First-principles data

According to HSE, Co substituting for Pt in HfPtNi4 in F-43m (1 in 4) has a degree of spin polarisation around E_F of -11.26 %, a total magnetic moment per cell of 8.886 μB and a maximum local spin moment of 1.907 μB.
According to LDA, Co_i (q = 0) in C1 Co1 Cu1 La2 in P4/mmm (pure-element reservoirs, 30-atom supercell) (remark: doubtful: it includes the strain energy of another functional's geometry) has an energy of formation of 0.88 eV.
At the LDA+U level, Co1 Cu1 O3 in R-3 shows a N(E) within ~0.4 eV of E_F of 0.766 states/eV per atom.
At the GGA-PBEsol level, the (010) surface of HfO2 in C2/m (11.8 Å film) shows a specific surface energy of 1.56 J/m².
According to GGA-PBEsol, Ag1 Au1 Sb1 in F-43m has an E_f of -0.01 eV atom⁻¹.
According to GGA-PBEsol, Au4 Cr3 Pt1 in Cmmm (remark: not the ground state; doubtful: it relaxed to a cell whose proportions differ from the given one's by over 8%) has a N(E) within ~0.4 eV of E_F of 0.967 states/eV per atom, a degree of spin polarisation around E_F of 50.78 %, an isotropic shear modulus μ (Hill approximation) of 39.59 GPa, a Hill-averaged Young's modulus of 109.2 GPa, a highest Γ-point phonon frequency of the simulation cell of 236.8 cm^-1 and a maximum local spin moment of 3.553 μB.
According to r²SCAN, Ru_Fe in Fe1 Mn2 Ni1 in P4/mmm (1 in every 8 substituted) has a N(E) within ~0.4 eV of E_F of 0.494 states/eV per atom, a degree of spin polarisation around E_F of 68.05 %, a total magnetic moment per cell of 63.96 μB and a maximum local spin moment of 3.567 μB.
At the r²SCAN level, the Cr1 Ir2 Pd1(11-20) surface in R-3m (film 6.7 angstroms in thickness) shows a N(E) within ~0.2 eV of E_F of 1.101 states/eV per atom.
According to r²SCAN, Pb_Ge (site 2 of 2) in Au1 Ge3 Sr2 in Fmmm (1 in every 12 substituted) has a N(E) within ~0.4 eV of E_F of 0.233 states/eV per atom.
According to r²SCAN, the Ag2 Ca1 F8 Zn1(010) surface in C2/m (film 3.4 angstroms in thickness) has a specific surface energy of 0.38 J/m².
At the HSE level, the Au1 Cu5 Sn6(11-20) surface in R-3 (film 3.6 angstroms in thickness) shows a work function φ of 4.37 eV.
At the DD-r²SCANH level, V_N (q = 0) (next to 3 Al and 1 In) in Al4 In1 N5 in Imm2 (periodic cell with 50 atoms) shows a calculated width of the largest electronic gap close to E_F of 2.382 eV, a calculated ε(lowest unoccupied) − ε(highest occupied) of 1.700 eV, a total magnetic moment per cell of 1 μB and a maximum local spin moment of 0.073 μB. Experimentally, Al0.8In0.2N (alloy, P63mc) has a band gap of 4.44 eV (film, in the basal plane, 300 K, spectroscopic ellipsometry).
At the PET-OMat-S (machine-learned potential) level, Ca_Sc in CrB-type scandium monosilicide in Cmcm (1 in every 14 substituted) shows an energy of substitution of 1.19 eV.
At the HSE level, Al substituting for Si (site 5 of 5) in W3Si5C8 in Cm (1 in 10) shows an energy of substitution of 0.17 eV.
At the GGA-PBEsol level, Al2 Rb2 S1 Se3 in P1 shows a directional harmonic mean hole mass ⟨1/m_h*⟩⁻¹ of 1.235 m0, an isotropic shear modulus μ (Hill approximation) of 7.79 GPa, a Hill-averaged Young's modulus of 20.04 GPa, a highest Γ-point phonon frequency of the simulation cell of 474.9 cm^-1, an optical transition energy (median) of 6.277 eV and an excess enthalpy over a mechanical mixture of C2/c RbAlS2 and C2/c RbAlSe2 of 1.868 meV per atom.
According to GGA-PBEsol, Cd1 O3 Sr2 in Imm2 has an a of 3.556 angstrom, a b-axis length of 14.73 angstrom and a c lattice constant of 3.556 angstrom.
According to rMS-RPBEl, Ga substituting for Pt in Pt2In3 in P-3m1 (1 in 12) has a N(E) within ~0.4 eV of E_F of 0.247 states/eV per atom.
According to GGA-PBEsol, Ge_Al in Al1 O4 W1 in C2/m (1 in every 6 substituted) (remark: doubtful: two programs disagree under PBEsol) has a total magnetic moment per cell of 0.999 μB.
According to r²SCAN+rVV10, V_Zr (q = 0) in Al3 Mn1 Si2 Zr3 in P-62m (periodic cell with 27 atoms) has a N(E) within ~0.4 eV of E_F of 0.502 states/eV per atom, a degree of spin polarisation around E_F of -12.07 %, a total magnetic moment per cell of 5.397 μB and a maximum local spin moment of 2.846 μB.
According to r²SCAN, Cd_Au in Au2 Ba1 Ga1 Mg1 in I-4m2 (1 in every 10 substituted) has an energy of substitution of 1.00 eV.
At the HSE level, Ba2AuO2Cl in R-3m shows an isotropic shear modulus μ (Hill approximation) of 15.09 GPa, a Hill-averaged Young's modulus of 40.67 GPa, a C11 of 71.63 GPa, a C12 of 38.91 GPa, a C13 of 29.06 GPa and a C33 of 64.86 GPa.
According to vdW-DF-C09, V_La (q = 0) in Ba1 La1 N1 O1 in Pmc2_1 (periodic cell with 32 atoms) has a calculated width of the largest electronic gap close to E_F of 1.050 eV and a calculated ε(lowest unoccupied) − ε(highest occupied) of 0.000 eV.
According to PET-OMat-S (machine-learned potential), the Cr1 Fe1 Nb1 Ta1(110) surface in P4mm (film 6.5 angstroms in thickness) has a specific surface energy of 2.52 J/m².
At the SevenNet-0 (machine-learned potential) level, LaY2IrO7 in Cmcm shows an elastic Debye temperature θ_D of 418.6 K.
According to GGA-PBEsol, Hf1 In2 O7 Si1 in Cm has an atomic volume of 13.5 Å³ per atom.
According to r²SCAN, Ag4 S3 Se1 Te4 Y4 in Pm has a directional harmonic mean hole mass ⟨1/m_h*⟩⁻¹ of 0.574 m0 and an excess enthalpy over a mechanical mixture of R-3m YAgSeTe and R-3m YAgSTe of 3.473 meV per atom.
According to HSE06+D3, an ultrathin sheet of F2 O6 P2 Zr1 in P-3m1 (1-layer slab) has an electron affinity χ of 3.07 eV.
At the HSE level, As3 Ge1 In1 Zn1 in Cm (remark: doubtful: it includes the strain energy of another functional's geometry) shows an E_f of -0.25 eV atom⁻¹.
At the PET-OMat-S (machine-learned potential) level, the As1 Bi1 La2(11-20) surface in R-3m (film 8.9 angstroms in thickness) shows a specific surface energy of 0.85 J/m².
According to r²SCAN+SOC, a neutral Hg-on-Ca antisite in CaHg2 in P6/mmm (36-atom cell, Hg-rich) (remark: doubtful: it includes the strain energy of another functional's geometry) has an energy of formation of 0.22 eV.
According to GGA-PBEsol, the Cu4 Ru1 Y5(110) surface in P4/mmm (film 4.8 angstroms in thickness) has a specific surface energy of 1.18 J/m².
At the HISS level, the Cr1 Ge2 Li1 O6(001) surface in C2/c (film 5.1 angstroms in thickness) shows a maximum local spin moment of 2.504 μB.